First-principles data

AuSn4InSb4 (space group P2), at 3 GPa by PET-OMAD-S (machine-learned potential) → mean atomic volume 25 Å3/atom
Au1 Mg3 Rh4 (space group I4_1/amd), pressurized to 5 GPa by DFT (PBEsol) → mean atomic volume 14 Å3/atom
InGa4P2As3 (space group Imm2) by PET-OMat-S (machine-learned potential) → mean atomic volume 24 Å3/atom
Co2 In1 Ni2 U1 (space group Imm2) by DFT (PBEsol) → mean atomic volume 14 Å3/atom
Au3 Cu2 (space group P-3m1), uniaxial [11-20] strain of +2.4% by MACE-MPA-0 (machine-learned potential) → mean atomic volume 17 Å3/atom
CS14 (space group R-3m), at 6 GPa by rVV10 → mean atomic volume 20 Å3/atom; vs measured: CS14 (R-3m) at ambient pressure: volume = 25.30 Å³/atom (diffraction)
C38H22 (space group P2_1/c), pressurized to 2 GPa by r2SCAN+D4 → mean atomic volume 9 Å3/atom; vs measured: C38H22 (P21/c) at ambient pressure: volume = 10.64 Å³/atom (173 K, diffraction)
Al2 As2 In3 P3 (space group R3m), pressurized to 2 GPa by PET-OMat-S (machine-learned potential) → mean atomic volume 24 Å3/atom
C10H8Cl2F2N2Pt (space group P-1), at 1 GPa by r2SCAN+D3(BJ) → mean atomic volume 11 Å3/atom; vs measured: C10H8Cl2F2N2Pt (P-1) at ambient pressure: volume = 11.95 Å³/atom (150 K, diffraction)
Co3 O6 Rb1 (space group C2/m), (010)-plane biaxial strain: +1% by DFT (PBEsol) → mean atomic volume 14 Å3/atom
Cd1 Hg3 S2 Te3 Zn1 (space group Pm), (001)-plane biaxial strain: -1% by MACE-MPA-0 (machine-learned potential) → mean atomic volume 31 Å3/atom
Al3 Ni1 Ru2 (space group P4/mmm), uniaxial [001] strain of -0.8% by DFT (r2SCAN) → mean atomic volume 13 Å3/atom
As2 In3 Sb1 (space group Immm), (001)-plane biaxial strain: +1% by PET-OMAD-S (machine-learned potential) → mean atomic volume 24 Å3/atom
C5H8Te3 (space group C2/c), at 2 GPa by r2SCAN+rVV10 → mean atomic volume 13 Å3/atom
Au2Ge (space group Fm-3m) by OFR2 → mean atomic volume 19 Å3/atom
Hf5Tl2N3 (space group R-3m) by PET-MAD-S 1.6 (machine-learned potential) → mean atomic volume 16 Å3/atom
O6 Sb2 Te1 (space group Ccce) by DFT (PBEsol) → mean atomic volume 13 Å3/atom
Fe2 Ru1 V1 (space group P4/mmm) by DFT-LDA (remark: doubtful) → mean atomic volume 11 Å3/atom
As2 Ba2 Hg1 (space group Cmc2_1), (001)-plane biaxial strain: -0.8% by PET-OMat-S (machine-learned potential) → mean atomic volume 34 Å3/atom
In2Ga2ZnCuO8 (space group Pm), +2% uniaxial strain along [010] by DFT (r2SCAN) → mean atomic volume 12 Å3/atom
hexagonal tantalum diboride by PET-OMat-S (machine-learned potential) → mean atomic volume 9 Å3/atom; vs measured: volume = 8.93 Å³/atom (diffraction)
C1 Ge1 Si1 (space group Ima2) by PET-OMat-S (machine-learned potential) → mean atomic volume 14 Å3/atom
O6 Se1 Y2 (space group I-42m), (110)-plane biaxial strain: -1% by DFT (PBEsol) → mean atomic volume 13 Å3/atom
Al8 Cu2 Ni3 Rh3 (space group P4/mmm) by DFT (r2SCAN) → mean atomic volume 13 Å3/atom